Calculated properties

1. Ga2TeSe (space group P3m1): SCAN calculated largest E_g near the Fermi energy 0.584 eV, calculated gap between the highest occupied and lowest unoccupied levels 0.584 eV; vs expt.: GaTe0.5Se0.5 (alloy, monoclinic, C2/m): band gap 1.8 eV (nanostructure, photoluminescence)
2. ZrTiSi2 (space group Pmn21): PBE V/N 16.4 Å3/atom
3. BiSbSe3 (space group R3m, #160), freestanding sheet, 1 layer: LDA CBM depth below vacuum 5.02 eV
4. BiSbSeTe2, freestanding sheet: r2SCAN (remark: doubtful) ionization energy 5.08 eV